DFT results

chalcopyrite CuGaS2
functional: PET-OMAD-S (machine-learned potential)
average volume per atom: 18 Å^3/atom
measured: volume 18.72 Å³/atom (diffraction)

Sc2GeSiO7 (space group Cm), (001) biaxial strain, ε = -1.6%
functional: PET-OMat-S (machine-learned potential)
average volume per atom: 12 Å^3/atom

Sr3HfTi2O9 (space group P4/mmm)
functional: GGA-PBE
average volume per atom: 13 Å^3/atom

Ge3S2Se4 (space group P3m1)
functional: LDA
average volume per atom: 21 Å^3/atom

LiNbNCl (space group P-6m2)
functional: GGA-PBEsol
average volume per atom: 13 Å^3/atom

Na2LiAg2F5 (space group Imm2), 9 GPa
functional: GGA-PBEsol
average volume per atom: 11 Å^3/atom

ordered PbZr0.5Ti0.5O3 (space group P4mm)
functional: rVV10
average volume per atom: 14 Å^3/atom

PtNiTe2 (space group P-3m1), +1.5% uniaxial strain along [1-100]
functional: PET-OMat-S (machine-learned potential)
average volume per atom: 20 Å^3/atom

Al4AsPS3 (space group P-6m2)
functional: GGA-PBEsol
average volume per atom: 19 Å^3/atom

Mo3Nb3CN5 (space group P4mm)
functional: PET-OMat-S (machine-learned potential)
average volume per atom: 11 Å^3/atom

Mg3SSeTe (space group P3m1), -1% uniaxial deformation along [11-20]
functional: CHGNet 0.3.0 (machine-learned potential)
average volume per atom: 28 Å^3/atom

NbW2CN2 (space group P3m1)
functional: PET-OMat-S (machine-learned potential)
average volume per atom: 11 Å^3/atom

Pt2CuAl (space group P4/mmm), (100) biaxial strain, ε = -1%
functional: EAM (force field)
average volume per atom: 14 Å^3/atom

Ba2TiSnO6 (space group P4/mmm)
functional: r²SCAN
average volume per atom: 13 Å^3/atom

Mg2ZnN2 (space group I4/mmm)
functional: GGA-PBE
average volume per atom: 12 Å^3/atom

Ni3Sb (space group Pm-3m)
functional: LDA
average volume per atom: 12 Å^3/atom
measured: Ni3Sb (Pmmn): volume 13.02 Å³/atom (diffraction)